Ba2CaWO6 (Fm-3m): theory against experiment

Highest zone-center phonon (calculated without LO-TO splitting). Calculations give 799.5 cm⁻¹ with PET-OMat-S (machine-learned potential), 852.4 cm⁻¹ with PBEsol+D3(BJ), 799.2 cm⁻¹ with BEEF-vdW, 877.2 cm⁻¹ with HSEsol, 840.7 cm⁻¹ with r2SCAN, 857.6 cm⁻¹ with HSE06, 836.1 cm⁻¹ with PBEsol and 800.2 cm⁻¹ with MACE-MPA-0 (machine-learned potential). Experiment gives 838 cm⁻¹ (powder, Raman).

Lattice constant a. Calculations give 8.405 Å with r2SCAN, 8.395 Å with HSE06 and 8.387 Å with PBEsol. Measurements give 8.388 Å.